Calculated properties

When tetragonal HfO2 is calculated with HSE06@PBE, the computed smallest direct gap is 6.588 eV. Experiment gives HfO2 (phase not stated) a smallest direct gap of 5.9 eV. When cubic Br6K2Sn (fixed K2SeBr6 cell) is calculated with HSE06@PBE, the computed smallest direct gap is 2.105 eV. When cubic CdCl3Cs is calculated with GW (G0W0@PBE), the computed smallest direct gap is 4.526 eV. Measurements on CdCl3Cs (P63/mmc) find an optical gap of 4.75 eV (optical absorption). We ran PBE on high quartz (O2Si) and found that its computed smallest direct gap is 5.729 eV. In experiments on O2Si (P42/mnm), the optical gap is 8.75 eV (single crystal, 290 K, optical absorption threshold). We ran HSE06 on GePS3 [Pc] and found that its computed smallest direct gap is 2.973 eV. We ran PBEsol on monoclinic AlNbO4 [C2/m] (biaxially strained by -3% in the (001) plane) and found that its computed smallest direct gap is 3.774 eV. We ran HSE06@PBE on wurtzite AlSb [P63mc] (biaxially strained by -3% in the (0001) plane) and found that its computed smallest direct gap is 2.058 eV. In the lab, unstrained AlSb (F-43m) shows a smallest direct gap of 2.22 eV (300 K, optical). When 2H-CuInO2 (biaxially strained by +1.2% in the (0001) plane) is calculated with r²SCAN+D3(BJ), the computed smallest direct gap is 1.195 eV. When AsGa2In4P5 [Pm] (biaxially strained by -1% in the (100) plane) is calculated with HSE06@PBE, the computed smallest direct gap is 1.025 eV. When LiS2Sb [R-3m] is calculated with PBE0@PBE, the computed smallest direct gap is 2.019 eV. We ran r²SCAN on ordered Hf0.25Zr0.75O2 [P-4m2] (uniaxial strain ε = +1.6% along [110]) and found that its computed smallest direct gap is 4.613 eV. We ran LDA on CdPTe3 [C2/m] (biaxially strained by +1.2% in the (001) plane) and found that its computed smallest direct gap is 0.475 eV. We ran GW (G0W0@PBE) on layered hexagonal AlN [P63/mmc] (-2.4% uniaxial strain along [0001]) and found that its computed smallest direct gap is 4.952 eV. In the lab, AlN (F-43m) shows a smallest direct gap of 5.93 eV (film, spectroscopic ellipsometry). When As2PbSe2Te2 [R-3m] (fixed PbAs2S2Te2 cell) is calculated with HSE06, the computed smallest direct gap is 0.477 eV. We ran PBE+D3(BJ) on ordered Ge0.5Si0.5O2 [I41md] and found that its computed smallest direct gap is 2.591 eV. We ran r²SCAN on O5TaV [Pm] and found that its computed smallest direct gap is 1.630 eV. When Ba2ZrTiO6 [P4/mmm] is calculated with r²SCAN, the computed smallest direct gap is 2.400 eV. We ran PBE0@PBE on rock-salt OZn [Fm-3m] (uniaxial strain ε = +1% along [110]) and found that its computed smallest direct gap is 4.373 eV. In experiments on unstrained OZn (wurtzite, P63mc), the band gap is 3.2 eV. When BiKO2 [R-3m] (fixed RbBiO2 cell) is calculated with PBE, the computed smallest direct gap is 1.758 eV. We ran HSE06@PBE on LaLuO3 [P3m1] (biaxially strained by +0.75% in the (0001) plane) and found that its computed smallest direct gap is 6.410 eV. Measurements on LaLuO3 (Pnma) find an optical gap of 5.6 eV (at an unstated temperature, on a single crystal). We ran HSE03 on a nanosheet of SSeSn and found that its computed smallest direct gap is 1.980 eV. We ran GW (G0W0@PBEsol) on Cu2O [Pn-3m] (biaxially strained by +2.4% in the (001) plane) and found that its computed smallest direct gap is 0.908 eV. When unstrained Cu2O (Pn-3m) is measured, the band gap is 2.2 eV (0 K). We ran HSE06@PBE on paraelectric LiNbO3 [R-3c] (at 2.5 GPa) and found that its computed smallest direct gap is 4.643 eV. When LiNbO3 (R3c) at ambient pressure is measured, the smallest direct gap is 3.8 eV (single crystal, optical absorption). When ordered Mg0.25Cd0.5Zn0.25O [Pm] (under biaxial strain of +1.6% in the (100) plane, other dimensions fixed) is calculated with HSE06@PBE, the computed smallest direct gap is 1.957 eV.